DFT-r2SCAN gives Ba2MnB2O6 (C2/m) (no spin) (remark: doubtful) a lattice constant a of 9.247 Å, a lattice constant b of 5.325 Å and a lattice constant c of 6.179 Å.

DFT-r2SCAN predicts that MoMnAs (P-43m) has a lattice constant a of 5.688 Å, a density of 8.152 g/cm³, a mean distance to the nearest neighbour of 2.436 Å, a shortest distance from Mn to its first shell of neighbours of 2.382 Å and a longest distance from Mn to its first shell of neighbours of 2.544 Å.

DFT-r2SCAN predicts that Ag2Ga2STe3 (P1) (P1 order with 67% unlike pairs) has a lattice constant a of 6.278 Å, a lattice constant b of 6.142 Å, a lattice constant c of 7.365 Å, a density of 5.688 g/cm³ and a mean distance to the nearest neighbour of 2.496 Å.

DFT-HSE06 gives CaGa2Se2Te2 (Cccm) (+2.4% biaxial strain in the (001) plane) a lattice constant a of 6.714 Å, a lattice constant b of 11.20 Å, a lattice constant c of 11.13 Å, a density of 4.705 g/cm³, a mean distance to the nearest neighbour of 2.622 Å and a shortest distance from Se to its first shell of neighbours of 2.443 Å.

DFT-r2SCAN gives the magnesium zinc oxide MgZnO2 (C2/m) a lattice constant a of 19.65 Å, a lattice constant b of 2.998 Å, a lattice constant c of 5.185 Å, a density of 5.312 g/cm³, a mean distance to the nearest neighbour of 2.106 Å and a β of the conventional cell of 95.03 °.

DFT-r2SCAN predicts that the Yb-Co-Ga compound YbCo2Ga2 (I4/mmm) (-2% biaxial strain in the (001) plane) (remark: doubtful) has a lattice constant a of 3.938 Å, a lattice constant c of 10.07 Å and a strain normal to the (001) plane of 2.534 %.

r²SCAN+D3(BJ) predicts that CuSiO3 (Pmma) (remark: not the ground state) has a lattice constant a of 8.612 Å, a lattice constant b of 2.832 Å, a lattice constant c of 4.597 Å, a density of 4.136 g/cm³, a mean distance to the nearest neighbour of 1.685 Å and a shortest distance from Si to its first shell of neighbours of 1.616 Å. Measurements on CuSiO3 (Pmma) find a = 8.774, b = 2.833, c = 4.636 Å (orthorhombic, CuGeO3 type, powder, standard setting, X-ray diffraction, on the paper's own axes).

DFT-r2SCAN predicts that Pt6GeSi2 (Fmmm) (-0.8% biaxial strain in the (001) plane) has a lattice constant a of 5.553 Å, a lattice constant b of 6.007 Å, a lattice constant c of 16.93 Å, a density of 15.29 g/cm³, a mean distance to the nearest neighbour of 2.474 Å and a shortest distance from Si to its first shell of neighbours of 2.468 Å.

DFT-r2SCAN predicts that weberite Na2NiCrF7 (-0.5% biaxial strain in the (001) plane) has a lattice constant a of 7.105 Å, a lattice constant b of 10.15 Å, a lattice constant c of 7.409 Å, a density of 3.602 g/cm³, a mean distance to the nearest neighbour of 1.991 Å and a shortest distance from Cr to its first shell of neighbours of 1.906 Å. As measured, Na2NiCrF7 (Imma) has a = 7.183, b = 10.224, c = 7.414 Å (powder, on the paper's own axes).

DFT-r2SCAN gives the Ta-Rh compound Ta4Rh (I4/m) (+1.5% biaxial strain in the (001) plane) a lattice constant a of 7.290 Å, a lattice constant c of 3.268 Å, a density of 15.81 g/cm³, a mean distance to the nearest neighbour of 2.812 Å, a shortest distance from Ta to its first shell of neighbours of 2.812 Å and a longest distance from Ta to its first shell of neighbours of 2.840 Å.

DFT-r2SCAN gives CuInSe2 (P-4m2) a lattice constant a of 4.123 Å, a lattice constant c of 5.781 Å, a density of 5.682 g/cm³ and a mean distance to the nearest neighbour of 2.473 Å. In the lab, CuInSe2 (chalcopyrite, I-42d) shows a density of 5.77 g/cm³.

DFT-r2SCAN gives ZrGeSiN4 (Imma) (-0.5% biaxial strain in the (001) plane) a lattice constant a of 5.925 Å, a lattice constant b of 5.942 Å, a lattice constant c of 8.487 Å, a density of 5.512 g/cm³, a mean distance to the nearest neighbour of 1.880 Å and a shortest distance from N to its first shell of neighbours of 1.744 Å.

DFT-r2SCAN gives the Y-Fe-Al compound Y2Fe3Al (R-3m) a lattice constant a of 5.299 Å, a lattice constant c of 12.94 Å, a density of 5.895 g/cm³ and a mean distance to the nearest neighbour of 2.794 Å.

HSE06+D3 gives C4S6 (P21/c) (-3% biaxial strain in the (010) plane) a lattice constant a of 5.792 Å, a lattice constant b of 6.971 Å, a lattice constant c of 10.43 Å, a density of 1.984 g/cm³, a mean distance to the nearest neighbour of 1.615 Å and a shortest distance from S to its first shell of neighbours of 1.641 Å. As measured, C4S6 (P21/c) has a = 5.805 Å (293 K, X-ray diffraction, on the paper's own axes).

DFT-HSE06 predicts that Mg5SSeTe3 (R3m) has a lattice constant a of 4.371 Å, a lattice constant c of 53.89 Å, a density of 3.438 g/cm³, a mean distance to the nearest neighbour of 2.622 Å, a shortest distance from S to its first shell of neighbours of 2.441 Å and a longest distance from S to its first shell of neighbours of 2.599 Å.

HSE06+D3 gives C5H5NO3S (P21/c) a lattice constant a of 5.300 Å, a lattice constant b of 15.35 Å, a lattice constant c of 7.739 Å, a density of 1.816 g/cm³, a mean distance to the nearest neighbour of 1.192 Å and a β of the conventional cell of 112.3 °. Experimentally, C5H5NO3S (P21/c) has a = 5.428 Å (single crystal, 298 K, single-crystal X-ray diffraction, on the paper's own axes).

DFT-r2SCAN predicts that MnFeCo2Ni4 (Pmm2) (-1.5% biaxial strain in the (001) plane) has a lattice constant a of 3.457 Å, a lattice constant b of 3.513 Å, a lattice constant c of 7.267 Å, a density of 8.717 g/cm³, a mean distance to the nearest neighbour of 2.465 Å and a shortest distance from Mn to its first shell of neighbours of 2.465 Å.

DFT-r2SCAN gives the lanthanum silver oxide LaAg3O4 (Pm-3n) a lattice constant a of 6.116 Å, a density of 7.644 g/cm³ and a mean distance to the nearest neighbour of 2.223 Å.

DFT-r2SCAN predicts that InBP2 (P3m1) has a lattice constant a of 3.646 Å, a lattice constant c of 12.61 Å, a density of 4.291 g/cm³, a mean distance to the nearest neighbour of 2.171 Å, a shortest distance from P to its first shell of neighbours of 1.954 Å and a longest distance from P to its first shell of neighbours of 2.469 Å.

DFT-r2SCAN predicts that the Hf-Rh-Ru compound Hf5RhRu4 (P4/mmm) (-2% biaxial strain in the (001) plane) has a lattice constant a of 3.172 Å, a lattice constant c of 16.33 Å, a density of 14.15 g/cm³, a mean distance to the nearest neighbour of 2.765 Å, a shortest distance from Rh to its first shell of neighbours of 2.791 Å and a longest distance from Rh to its first shell of neighbours of 2.791 Å.

DFT-r2SCAN gives the Sr-Ag-Zn compound SrAg4Zn (P-6m2) a lattice constant a of 5.764 Å, a lattice constant c of 4.397 Å, a density of 7.671 g/cm³, a mean distance to the nearest neighbour of 2.843 Å, a shortest distance from Zn to its first shell of neighbours of 2.739 Å and a longest distance from Zn to its first shell of neighbours of 2.739 Å.

DFT-HSE06 gives SiO2 (P6322) (-1.6% uniaxial strain along [0001]) a lattice constant a of 5.120 Å, a lattice constant c of 8.416 Å, a density of 2.089 g/cm³, a mean distance to the nearest neighbour of 1.598 Å, a shortest distance from O to its first shell of neighbours of 1.590 Å and a longest distance from O to its first shell of neighbours of 1.606 Å. In the lab, unstrained SiO2 (phase not stated) shows a density of 2.65 g/cm³ (crystalline). In the lab, unstrained SiO2 (β-tridymite (intermediate), P6322) shows a = 5.01 Å.

DFT-r2SCAN predicts that the yttrium tantalum bismuth oxide YTaBi2O8 (Cmmm) has a lattice constant a of 7.060 Å, a lattice constant b of 7.094 Å, a lattice constant c of 6.825 Å, a density of 7.926 g/cm³ and a mean distance to the nearest neighbour of 2.080 Å.

DFT-r2SCAN predicts that Sc4P2SbAsO16 (Immm) (+1.2% uniaxial strain along [010]) has a lattice constant a of 6.363 Å, a lattice constant b of 6.758 Å, a lattice constant c of 11.69 Å, a density of 4.587 g/cm³, a mean distance to the nearest neighbour of 1.813 Å and a shortest distance from Sb to its first shell of neighbours of 1.898 Å.